Simulation summary

At the r2SCAN+rVV10 level, C6H9ClN2 (P-1) shows a V/N of 9.4 Å3/atom. In the lab, it shows a volume of 10.30 Å³/atom (296 K, diffraction).

At the r²SCAN level, Y2PdCu3Al4 (P-4m2) shows a V/N of 17.4 Å3/atom.

At the r²SCAN level, Y4InGa (P21/m) shows a V/N of 28.0 Å3/atom.

According to r²SCAN, Al1 Au1 Ga1 Nb1 (Pmmm) has a V/N of 16.1 Å3/atom.

According to r²SCAN, Cl1 Lu1 O3 Ra2 (P4/nmm) has a V/N of 21.0 Å3/atom.

At the r²SCAN level, Au6 Si1 Sr1 (R-3m) shows a V/N of 21.6 Å3/atom.

According to r²SCAN, Ag1 Sr1 (Pnma) has a V/N of 31.6 Å3/atom. Experiment gives it a volume of 31.59 Å³/atom (diffraction).

At the r²SCAN level, Cu2 Rh1 Te4 (Imma) shows a V/N of 24.0 Å3/atom.

According to r2SCAN+rVV10, Cl6 In1 Tl2 Y1 (R3) has a V/N of 30.4 Å3/atom.

At the r2SCAN+rVV10 level, C14H16Cl2N4O4 (C2/c) shows a V/N of 9.7 Å3/atom.

At the r2SCAN+rVV10 level, Cl5 Na1 (Cm) shows a V/N of 26.5 Å3/atom.

According to r2SCAN+U, Mn1 O6 Pb2 U1 (C2/m) has a V/N of 14.7 Å3/atom.

At the r²SCAN level, KCO2N5 (P21/c) shows a V/N of 14.0 Å3/atom. Experimentally, it has a volume of 13.94 Å³/atom (200 K, diffraction).

At the r2SCAN+rVV10 level, As4 Sn2 Sr3 (C2/c) shows a V/N of 29.9 Å3/atom.

According to r²SCAN, TiNiCuZn (F-43m) has a V/N of 12.7 Å3/atom.

According to r²SCAN, C3 K2 Li1 N3 S3 (Pna2_1) has a V/N of 20.4 Å3/atom.